With PBEsol, we obtain for In3Ga2PAs4 (Cm) an average volume per atom of 25.3 A^3/atom.
Calculations on TaRh4Al5 (P4/mmm) with PBEsol yield an average volume per atom of 13.8 A^3/atom.
Calculations on Zr8MoWGe6 (I-42m) with PBEsol yield an average volume per atom of 18.0 A^3/atom.
With HSE06, we obtain for ZrScCo4Al2 (P4/mmm) (remark: doubtful) an average volume per atom of 14.9 A^3/atom.
With PET-OMat-S (machine-learned potential), we obtain for NbCrMo4 (P2/m) an average volume per atom of 15.5 A^3/atom.
Calculations on Rb2Cd2OSe2 (P-1) with HSE06 yield an average volume per atom of 27.8 A^3/atom.
Calculations on MgCdSe2 (P-4m2) with PBEsol yield an average volume per atom of 27.1 A^3/atom.
With PBEsol, we obtain for Ti2ZnSn (I4/mmm) an average volume per atom of 16.6 A^3/atom.
Calculations on CuGaSi2O6 (R3) with MACE-MPA-0 (machine-learned potential) yield an average volume per atom of 9.4 A^3/atom.
Calculations on Cs2IrClBr5 (I4mm) with MACE-MPA-0 (machine-learned potential) yield an average volume per atom of 36.8 A^3/atom.
Calculations on copper gallium oxide (Cmcm) with PBEsol yield an average volume per atom of 10.9 A^3/atom. Experimentally, CuGaO2 (R-3m) has a volume of 11.32 Å³/atom (diffraction).
Calculations on SiGe7 (Cm) with r2SCAN yield an average volume per atom of 22.4 A^3/atom.